Within optB86b-vdW, orthorhombic SnI2 (Cmcm) is found to have a volume per atom of 41.2 Å3/atom.

Nb6PbSn (Pm-3) was studied in DFT-r2SCAN, where its volume per atom equals 18.9 Å3/atom.

Within DFT-r2SCAN, orthorhombic NaGe (Cmcm) is found to have a volume per atom of 24.6 Å3/atom.

orthorhombic Sn2WO5 (P212121) (spin polarisation off) was studied in DFT-r2SCAN, where its volume per atom equals 15.0 Å3/atom.

hexagonal ScBC (P-6m2) was studied in DFT-PBEsol, where its volume per atom equals 8.7 Å3/atom.

Ni3InPbS2 (R-3m) was studied in DFT-r2SCAN, where its volume per atom equals 16.8 Å3/atom.

Within DFT-r2SCAN, cubic KInH3 (Pm-3m) is found to have a volume per atom of 15.0 Å3/atom.

hexagonal Hg3ZrTe2Br6 (P63mc) (spin polarisation off) was studied in r2SCAN+rVV10, where its volume per atom equals 33.7 Å3/atom.

monoclinic Na2HgTiO4 (P2/c) was studied in DFT-r2SCAN, where its volume per atom equals 12.4 Å3/atom.

cubic NbWMoRe (F-43m) was studied in rev-vdW-DF2, where its volume per atom equals 15.9 Å3/atom.

Within DFT-r2SCAN, tetragonal LiMgSn4 (I4/mcm) is found to have a volume per atom of 24.3 Å3/atom.

Within r2SCAN+rVV10, LiClO2 (P42/ncm) is found to have a volume per atom of 13.7 Å3/atom. When it is measured, the volume is 14.35 Å³/atom (293 K, diffraction).

Within DFT-r2SCAN, monoclinic Li2TaSbO6 (P2/c) is found to have a volume per atom of 11.0 Å3/atom.

Within r2SCAN+rVV10, AgPO3 (P212121) is found to have a volume per atom of 13.9 Å3/atom. In the lab, AgPO3 (P21/c) shows a volume of 13.11 Å³/atom (diffraction).

triclinic ZnP2S3 (P-1) was studied in r2SCAN+rVV10, where its volume per atom equals 21.6 Å3/atom.

Within DFT-PBEsol, tetragonal SrPb2Sn (P4/mmm) is found to have a volume per atom of 29.3 Å3/atom.

Within DFT-r2SCAN, hexagonal Lu3Si3C2H (P-62m) is found to have a volume per atom of 13.8 Å3/atom.

Within DFT-r2SCAN, hexagonal LaGaSi (P-6m2) is found to have a volume per atom of 22.5 Å3/atom.

Within DFT-HSE06, tetragonal CaAuH (P4/nmm) is found to have a volume per atom of 17.6 Å3/atom.

tetragonal CaB5C (P4mm) was studied in DFT-PBEsol, where its volume per atom equals 9.4 Å3/atom.

Within DFT-r2SCAN, La3B2N3 (P2/m) is found to have a volume per atom of 15.9 Å3/atom.

Within r2SCAN+rVV10, triclinic NaBa4Nb3S12 (P1) is found to have a volume per atom of 30.0 Å3/atom.

Within r2SCAN+rVV10, CsSb3Te2 (P-3m1) is found to have a volume per atom of 35.4 Å3/atom.

Na2RuONCl5 (Pmn21) was studied in r2SCAN+rVV10, where its volume per atom equals 21.6 Å3/atom.